First-principles data

- SnGe3O8 (space group Immm), -1.2% uniaxial strain along [010]: PBE+D3 theoretical band gap 1.06 eV
- PtRuGeSi (space group Pm): PW91 (remark: doubtful) density of states within about 0.2 eV of the Fermi level 0.133 states/eV per atom
- VSiC2 (space group P3m1): GGA-PBEsol (remark: doubtful) density of states within about 0.2 eV of the Fermi level 0.235 states/eV per atom
- Mg2TiGeO6 (space group R3), -1.6% uniaxial strain along [0001]: MACE-MPA-0 (machine-learned potential) energy relative to the unstrained cell 1.942 meV/atom, uniaxial stress, positive in tension -3.790 GPa
- NiIBr, sheet, +1% biaxial strain in its plane: r²SCAN theoretical band gap 1.24 eV
- AgHg2GaS4 (space group Pmn2_1): SCAN (remark: doubtful: it includes the strain energy of another functional's geometry) formation energy -0.38 eV/atom
- Sb4SeTe5 (space group Cm), under an applied pressure of 4 GPa: rev-vdW-DF2 theoretical band gap 0.00 eV
- Ag (space group Fm-3m): LDA (remark: doubtful) density of states within about 0.2 eV of the Fermi level 0.257 states/eV per atom, mean Fermi velocity 14.31 10⁵ m/s, energy relative to the P63/mmc structure -2.27 meV/atom
- theta-Al2O3 (space group C2/m), -3% biaxial strain in the (001) plane, other dimensions held: rigid-ion Morse (force field) energy relative to the unstrained cell 23.62 meV/atom, mean in-plane stress, positive in tension -14.59 GPa
- TiZrO4 (space group P-4m2): GGA-PBE volume 10.9 Å³/atom
- MnFeNi (space group Imm2): MACE-MPA-0 (machine-learned potential) shear modulus (Hill average) 82.75 GPa, Young's modulus (Hill average) 203.5 GPa, Poisson's ratio (Hill average) 0.230, longitudinal speed of sound in a polycrystal 5.324 km/s, transverse speed of sound in a polycrystal 3.154 km/s, elastic Debye temperature 463.8 K [experiment: MnFeNi (alloy, Fm-3m): shear modulus 76.1 GPa (293 K)]
- Li2CuO2 (space group C2/c), -1% uniaxial strain along [100]: LDA longest distance from Cu to its first shell of neighbours 1.814 Å
- Zn4SnSiO8 (space group F-43m), +2.4% shear deformation between [110] and [001]: r²SCAN (remark: doubtful: the differences between the cells may be largely numerical noise or rounding) electron effective mass 0.27 m_e
- SnGeSi10 (space group Cm), -2% (100) biaxial strain: AM05 volume 20.7 Å³/atom
- zinc-blende BeS (space group F-43m), -3% uniaxial strain along [001], other dimensions held: PBEsol+D3(BJ)-ATM (remark: without LO-TO splitting) highest zone-center phonon 621 cm-1
- CrI3, two-dimensional crystal: HSE electron affinity 4.44 eV